Computed values

## O$_6$SnSr$_2$Zr (P4/mbm)
DFT (PBE) results
remark: doubtful
average distance from the Zr site to its 6 nearest neighbors: 2.099 Å

## cubic BaO$_3$Sn (Pm$\bar{3}$m)
DFT (PBE) results
bulk modulus K: 136 GPa
experiment: bulk modulus 176 GPa (cubic perovskite, powder, 300 K, high-pressure synchrotron x-ray diffraction)

## MnNi$_2$Zn (Pmmm), +3% shear, axes [010] and [100]
DFT (PBEsol) results
net magnetic moment μ: 1.09 μ_B/atom

## MgZnSe2 (P3m1)
PET-MAD-S 1.6 (machine-learned potential) results
remark: without LO-TO splitting
highest-frequency Γ mode without LO–TO splitting: 294 cm-1

## Bi$_2$FeO$_6$Sc (R3), uniaxially strained by +1.5% along [0001], zero transverse strain
HSEsol results
remark: not the ground state
theoretical VBM–CBM gap: 3.43 eV

## Al$_2$BiO$_6$Sc (P4/mmm)
r2SCAN meta-GGA results
V/N: 10.0 Å^3/atom

## CoIrNiSi$_6$ (P3m1)
DFT-LDA results
remark: doubtful: it includes the strain energy of another functional's geometry
enthalpy of formation: -0.53 eV per atom

## InN$_3$Sc$_2$ (P$\bar{3}$m1), (10$\bar{1}$0) in-plane biaxial strain of +2%
r2SCAN meta-GGA results
theoretical direct band gap: 1.771 eV

## InGa3O6 (R3), +2.4% uniaxial strain along [0001], other dimensions held
PET-OMAD-S (machine-learned potential) results
strain-induced change in total energy: 5.214 meV/atom
tension-positive uniaxial stress: 6.330 GPa

## BrIn$_2$P (R3m)
PBE+D3(BJ) results
V/N: 32.2 Å^3/atom

## O$_9$Pb$_3$TiZr$_2$ (Cm), uniaxially strained by +2.25% along [001], zero transverse strain
DFT (PBE) results
strain-induced change in total energy: 4.187 meV/atom
tension-positive uniaxial stress: 4.165 GPa

## N$_3$NbTaTi (P$\bar{6}$2m)
PET-OMat-S (machine-learned potential) results
V/N: 11.2 Å^3/atom

## S$_3$Se$_5$W$_4$ (Cm), (100) in-plane biaxial strain of +1.5%
PBE+D3(BJ) results
hole effective mass m$_h$* harmonically averaged over directions: 0.690 m₀
strain-induced change in total energy: 6.439 meV/atom
mean biaxial stress (tension positive): 3.643 GPa

## SSeTi, 2D form
PET-MAD-S 1.6 (machine-learned potential) results
in-plane ⟨Y$_{2D}$⟩: 53.17 N/m

## Zn2InAlO5 (P63/mmc)
r2SCAN+D4 results
V/N: 11.3 Å^3/atom

## TiSiC2 (P63mc)
DFT (PBE) results
remark: doubtful
hole effective mass m$_h$* harmonically averaged over directions: 0.709 m₀

## Ag$_2$AuIn (P3m1)
PET-OMat-S (machine-learned potential) results
remark: without LO-TO splitting
highest-frequency Γ mode without LO–TO splitting: 154 cm-1

## As$_2$Ge$_2$Te$_5$ (P$\bar{3}$m1), under 6 GPa
HSE06 hybrid DFT results
theoretical VBM–CBM gap: 0.00 eV

## AgCoCu (Imm2)
SevenNet-0 (machine-learned potential) results
enthalpy of formation: 0.32 eV per atom

## θ-Al$_2$O$_3$ (C2/m), under 2.5 GPa
optB88-vdW results
effective mass of electrons: 0.39 m₀

## Co$_2$NiPt (C2/m)
DFT (PBE) results
net magnetic moment μ: 1.10 μ_B/atom

## CoCuNi (P3m1), (10$\bar{1}$0) plane strained biaxially by +1.5%, remaining dimensions unchanged
DFT-LDA results
average nearest-neighbour interatomic distance: 2.423 Å
minimum distance from Ni to its nearest neighbors: 2.412 Å
maximum distance from Ni to its first-shell neighbors: 2.518 Å

## InN$_4$Sc$_3$ (P2$_1$/m), under uniaxial strain of +0.75% in the [100] direction
DFT (PBE) results
hole effective mass m$_h$* harmonically averaged over directions: 0.577 m₀
strain-induced change in total energy: 0.626 meV/atom
tension-positive uniaxial stress: 2.304 GPa

## B2 MnNi (Pm$\bar{3}$m), lattice parameters set to NiGa values
DFT-LDA results
net magnetic moment μ: 2.10 μ_B/atom

## O$_8$Si$_3$Sn (P2/m)
DFT (PBEsol) results
remark: without LO-TO splitting
highest-frequency Γ mode without LO–TO splitting: 917 cm-1

## WMoS2Te2 (P-6m2), +1% biaxial strain in the (10-10) plane
rev-vdW-DF2 results
V/N: 21.6 Å^3/atom

## In3AlP3As (P3m1), +1.5% uniaxial strain along [0001], other dimensions held
GFN1-xTB (tight binding) results
strain-induced change in total energy: 2.195 meV/atom
tension-positive uniaxial stress: 1.828 GPa

## AsCrS$_4$, 2D form
DFT (PBE) results
remark: not the ground state
valence band maximum below the vacuum level: 5.64 eV

## B$_2$CoNi (P2$_1$/m), under uniaxial strain of -0.5% in the [100] direction
DFT (PBEsol) results
a-axis lattice constant: 3.861 Å
lattice parameter b: 2.969 Å
lattice parameter c: 5.366 Å
density: 7.519 g cm⁻³
average nearest-neighbour interatomic distance: 1.935 Å
minimum distance from Co to its nearest neighbors: 2.080 Å

## In$_4$O$_9$V$_2$ (Pbam)
PBE+U results
maximum local spin moment: 1.820 μB

## β-O$_7$Si$_2$Y$_2$ (C2/m), uniaxially strained by +1.5% along [010], zero transverse strain
DFT (PBEsol) results
strain-induced change in total energy: 1.740 meV/atom
tension-positive uniaxial stress: 2.839 GPa

## cubic HfO2 (Fm-3m)
GW (G₀W₀@PBE) results
theoretical direct band gap: 5.354 eV
experiment: HfO2 (monoclinic, P21/c): smallest direct gap 5.61 eV (powder, 300 K, diffuse reflectance)